Within PBE, trigonal vanadium tungsten molybdenum sulfide VW2MoS8 (P3m1, No. 156) (pressure: 1.5 GPa) is found to have a magnetic moment of 0.06 μB per atom.
RuCo (Cmmm) was studied in PBEsol, where its magnetic moment equals 1.06 μB per atom.
orthorhombic RuCoCuAl3 intermetallic (Amm2, No. 38) was studied in PBE, where its magnetic moment equals 0.08 μB per atom.
Within LDA, BaGd (Pm-3m) is found to have a magnetic moment of 3.74 μB per atom.
monoclinic barium lanthanum ruthenium oxide Ba2LaRuO6 (C2/m, No. 12) was studied in r²SCAN, where its magnetic moment equals 0.30 μB per atom.
monoclinic manganese zinc sulfide MnZnS2 (Cm, No. 8) (biaxial ε_∥ = +0.5%, (001) plane) was studied in PBEsol, where its magnetic moment equals 0.00 μB per atom.
Within r²SCAN, rhombohedral FeRu intermetallic (R-3m, No. 166) (remark: not the ground state) is found to have a magnetic moment of 1.25 μB per atom.
orthorhombic ordered CoGe0.5Si0.5 (Pmn21, No. 31) was studied in PBEsol, where its magnetic moment equals 0.10 μB per atom.
tetragonal FeCo6Pt intermetallic (P4/mmm, No. 123) (biaxial ε_∥ = +0.75%, (110) plane) was studied in PBEsol, where its magnetic moment equals 1.61 μB per atom.
orthorhombic barium strontium vanadium oxide BaSrV2O7 (Immm, No. 71) was studied in PBE+U, where its magnetic moment equals 0.00 μB per atom.
Within BLYP, β-FeB (Pnma) (-0.8% biaxial strain in the (001) plane) is found to have a magnetic moment of 0.56 μB per atom. As measured, unstrained FeB (FeB type, Pnma) has a saturation moment per atom of 0.56 μB (bulk magnetic measurements).
Within PBE, orthorhombic Mn4Cd9In intermetallic (Cmcm, No. 63) is found to have a magnetic moment of 0.01 μB per atom.
Within PBEsol, BaMnSb2 (I4/mmm) (remark: not the ground state) is found to have a magnetic moment of 1.05 μB per atom.
hexagonal CeZn5 intermetallic (P6/mmm, No. 191) was studied in PBEsol, where its magnetic moment equals 0.09 μB per atom.
cubic rhodium manganese silicide Rh2MnSi (Fm-3m, No. 225) was studied in LDA, where its magnetic moment equals 1.12 μB per atom.
rhombohedral zinc chromium fluoride ZnCrF6 (R-3, No. 148) was studied in PBEsol, where its magnetic moment equals 0.25 μB per atom.
Within PBE, tetragonal ordered Zr0.125Ti0.875Co (I4/mmm, No. 139) is found to have a magnetic moment of 0.43 μB per atom.
rhombohedral potassium titanium sulfide KTiS2 (R-3m, No. 166) was studied in PBEsol, where its magnetic moment equals 0.00 μB per atom.
orthorhombic Mn3Fe9Co4 intermetallic (Pmmm, No. 47) ([001] axis strained uniaxially by -0.75%) was studied in PBE, where its magnetic moment equals 2.05 μB per atom.
trigonal ordered In0.5Ga0.5FeO3 (P-3m1, No. 164) (FM) was studied in PBEsol, where its magnetic moment equals 0.52 μB per atom.
Within PBE, Hf3V4Fe3Si6 (P-62m) is found to have a magnetic moment of 0.40 μB per atom.
B20-type MnGe was studied in PBE, where its magnetic moment equals 0.95 μB per atom. When it is measured, the saturation moment per atom is 1 μB (cubic B20 (FeSi type), ceramic, high-field magnetisation).
A freestanding sheet of ZrVSe2Te2 (biaxial in-plane strain ε = +2.4%) was studied in PW91, where its magnetic moment equals 0.22 μB per atom.
monoclinic CuPdCo4Pt2 intermetallic (P2/m, No. 10) was studied in WC, where its magnetic moment equals 0.99 μB per atom.